Computed values

crystal	symmetry	case	lab value	theory	remark	result
Co4FeSi	C2/m, #12	-	-	GGA-PBEsol	-	net magnetic moment μ 1.27 Bohr magnetons per atom
Bi	I4/mmm, #139	-	Bi (phase not stated): band gap = 0.8 eV (monolayer, planar honeycomb bonded to SiC(0001), topologically nontrivial gap)	r²SCAN	-	calculated electronic band gap 0.00 eV
TiAl3-type Pt3V	-	under biaxial strain of +1.5% in the (100) plane	unstrained Pt3V (phase not stated): ordered moment = 1 μB (for V, 1.7 K, atomically ordered)	LDA	-	electronic density of states near the Fermi level (within about 0.2 eV) 0.944 states/eV per atom; avg. Fermi velocity vF 3.095 10⁵ m/s; spin polarisation in the vicinity of the Fermi level 26.93 %; maximum site-projected spin moment 0.568 μB
Ni4PtFe3	Pmmm, #47	-	-	EAM (force field)	without LO-TO splitting	ω_max(Γ) 304 cm-1
Ga4Pd3AuSr2	P-4m2, #115	-	-	LDA	doubtful: it includes the strain energy of another functional's geometry	ΔEf -0.69 eV per atom
Pd2Ga	I4/mcm	-	Pd2Ga (Pnma): formation enthalpy = -193.2 kJ/mol (powder, direct synthesis calorimetry)	PBEsol+SOC	doubtful: it includes the strain energy of another functional's geometry	ΔEf -0.50 eV per atom
HgMg4S5	I-4	+3% uniaxial strain along [110]	-	GGA-PBEsol	-	electron band mass 0.25 m_e
InCuBe2Te4	I-42m, #121	-	-	SevenNet-l3i5 (machine-learned potential)	-	lowest zone-center optical phonon frequency (negative if imaginary) 59.96 cm-1
VTe2	P-6m2, #187	-	-	PBEsol+DMFT	-	max. long-lived d moment (PM state) 0.810 μB; instantaneous d-shell moment (maximum over sites) 2.016 μB; QP mass enhancement 1.853
Al2Ti5C3	R-3m, #166	under biaxial strain of +1% in the (11-20) plane	-	SevenNet-l3i5 (machine-learned potential)	-	volume 13.5 Å^3/atom
BaOsF6	R-3m	-	-	AM05	-	maximum site-projected spin moment 1.467 μB
scheelite-type VScO4	I4_1/a, #88	under biaxial strain of -0.5% in the (001) plane	-	GGA-PBEsol	-	elastic strain energy 0.617 meV atom⁻¹; mean in-plane stress (negative in compression) -1.751 GPa
Cd2ZnS2Te	P3m1	+1.5% uniaxial strain along [1-100]	-	r²SCAN	-	average lateral strain -0.488 %
Si5Ge6C	Pm, #6	-	-	r2SCAN+SOC	-	electronic density of states near the Fermi level (within about 0.4 eV) 0.054 states/eV per atom
NaCrHfTe4	Cm	-	-	HSE	-	hole conductivity effective mass (directional harmonic mean) 0.382 m_e; maximum site-projected spin moment 3.432 μB
MnAg2SO6	R3, #146	-	-	SevenNet-0+D3(BJ) (machine-learned potential)	without LO-TO splitting	ω_max(Γ) 772 cm-1